DFT results

Task: estimate the GGA-PBEsol result for Fe2PtNi in C2/m.
Answer: magnetic moment 1.63 μB/atom

Task: estimate the PBE+U result for CoNiZnF6 in P42nm.
Answer: magnetic moment 0.11 μB/atom

Task: estimate the PBE+U result for CrFeNb2O8 in Imm2.
Answer: magnetic moment 0.17 μB/atom

Task: estimate the GGA-PBEsol result for MgVPCl in P4/mmm (-0.75% biaxial strain in the (001) plane).
Answer: magnetic moment 0.00 μB/atom

Task: estimate the GGA-PBEsol result for MnFe2Pd4Ni5 in P4mm.
Answer: magnetic moment 1.17 μB/atom

Task: estimate the GGA-PBE result for vanadium dioxide in Pmc21 (remark: not the ground state; doubtful: the cell's symmetry or starting geometry may have kept it from a lower structure).
Answer: magnetic moment 0.00 μB/atom

Task: estimate the SCAN result for vanadium monoselenide in P63/mmc (on the lattice of NiSe).
Answer: magnetic moment 1.15 μB/atom

Task: estimate the r2SCAN meta-GGA result for rock-salt chromium nitride in Fm-3m (-2% uniaxial strain along [111]) (remark: not the ground state).
Answer: magnetic moment 1.45 μB/atom

Task: estimate the GGA-PBE result for TiVO4 in Pnc2 (-3.6% biaxial strain in the (100) plane).
Answer: magnetic moment 0.17 μB/atom

Q: What does revTPSS give for Fe2Pt3Ni3 in Cmmm?
A: The magnetic moment is 1.24 μB/atom.

Q: What does PBE+D3(BJ) give for PrBiS2Cl2 in P4mm?
A: The magnetic moment is 0.33 μB/atom.

Task: estimate the MS2 result for cesium copper tribromide in P63/mmc.
Answer: magnetic moment 0.20 μB/atom

Task: estimate the optB88-vdW result for MnFePd3Pt3 in Amm2 (on the lattice of MnFePd3Ni3).
Answer: magnetic moment 1.03 μB/atom

Q: What does revTPSS give for manganese bismuth in P63/mmc (-0.75% biaxial strain in the (11-20) plane)?
A: The magnetic moment is 1.68 μB/atom.
Experimentally, MnBi (P63/mmc) has a net moment of 2.05 μB/atom (at 5 K, by magnetometry, on a single crystal).

Q: What does r2SCAN meta-GGA give for NiAg in R-3m?
A: The magnetic moment is 0.25 μB/atom.

Task: estimate the vdW-DF-cx result for BaNi2P2O8 in R-3.
Answer: magnetic moment 0.00 μB/atom